Computed values

When the Nb-Mo compound NbMo (Cmm2) (under biaxial strain of -1% in the (001) plane) is calculated with DFT (r2SCAN), the cell volume per atom is 16.5 A^3/atom.

We ran PET-OMAD-S (machine-learned potential) on ordered Cd0.5Zn0.5Se (R3m) and found that its cell volume per atom is 25.2 A^3/atom.

We ran DFT-PBE on BaSrHf2O6 (barium strontium hafnium oxide) (Pmm2) (under biaxial strain of +2% in the (100) plane) and found that its cell volume per atom is 15.1 A^3/atom.

We ran DFT-PBEsol on PbZnSeTe (R3m) and found that its cell volume per atom is 25.2 A^3/atom.

When zinc-blende GaSb (F-43m) is calculated with DFT (r2SCAN), the cell volume per atom is 28.8 A^3/atom.

We ran DFT-PBEsol on ordered Hf0.5Zr0.5Se2 (R-3m) and found that its cell volume per atom is 21.0 A^3/atom.

When KBa4Fe10As10 (potassium barium iron arsenide) (I4/m) is calculated with DFT-PBE, the cell volume per atom is 20.2 A^3/atom.

We ran MACE-MPA-0 (machine-learned potential) on hexagonal BaVSe3 and found that its cell volume per atom is 24.9 A^3/atom. Experimentally, it has a volume of 24.87 Å³/atom (diffraction).

When ScGa2In3N6 (scandium gallium indium nitride) (Cm) is calculated with DFT-PBEsol, the cell volume per atom is 13.8 A^3/atom.

When ordered GeS0.5Se1.5 (C2) (uniaxial strain ε = +1.6% along [001]) is calculated with DFT-PBE, the cell volume per atom is 29.0 A^3/atom.

We ran DFT (r2SCAN) on TaN (tantalum nitride) (P63/mmc) and found that its cell volume per atom is 10.8 A^3/atom. Measurements on TaN (P63/mmc) find a volume of 9.89 Å³/atom (diffraction).

When YCoO3 (yttrium cobalt oxide) (R-3c) is calculated with DFT (LDA), the cell volume per atom is 9.7 A^3/atom.